{"compound": "TlLa4AlTiTa4O20", "space_group": "P2_1, No. 4", "method": "r2SCAN", "theoretical bandgap energy [eV]": 2.02}
{"compound": "tin oxide (Sn5O8)", "space_group": "P2_1/c, No. 14", "method": "HSE06", "theoretical bandgap energy [eV]": 2.14}
{"compound": "BeAl2SbAsTe", "space_group": "P3m1, No. 156", "method": "G0W0 with spin-orbit coupling", "theoretical bandgap energy [eV]": 1.33}
{"compound": "Li3Zn2Be2Al3S10", "space_group": "P1, No. 1", "method": "G0W0 with spin-orbit coupling", "theoretical bandgap energy [eV]": 5.45}
{"compound": "BaPrAlO4", "space_group": "P212121", "method": "HSE06", "remark": "4f levels left out", "theoretical bandgap energy [eV]": 5.89}
{"compound": "rubidium gold chloride (RbAuCl4)", "space_group": "C2/c, No. 15", "method": "HSE06", "theoretical bandgap energy [eV]": 3.18, "observed": "optical gap 2.37 eV (layered ABX4 type, monoclinic, powder absorption spectroscopy)"}
{"compound": "B6O3N4", "space_group": "P63/m", "method": "DD-RSH-CAM", "theoretical bandgap energy [eV]": 8.03}
{"compound": "KY3H4F6", "space_group": "Fm-3m, No. 225", "method": "HSE06", "theoretical bandgap energy [eV]": 4.40}
{"compound": "lithium magnesium gallium telluride (Li2Mg5Ga4Te12)", "space_group": "I-4, No. 82", "method": "DD-RSH-CAM with spin-orbit coupling", "theoretical bandgap energy [eV]": 2.57}
{"compound": "NaSb4I12Br7Cl24", "space_group": "P1", "method": "HSE06", "theoretical bandgap energy [eV]": 1.13}
{"compound": "intermetallic FeCo2Pt3", "space_group": "Cmmm, No. 65", "method": "r2SCAN", "theoretical bandgap energy [eV]": 0.00}
{"compound": "H2Si2O3", "space_group": "Ccc2, No. 37", "method": "HSE06", "theoretical bandgap energy [eV]": 8.47}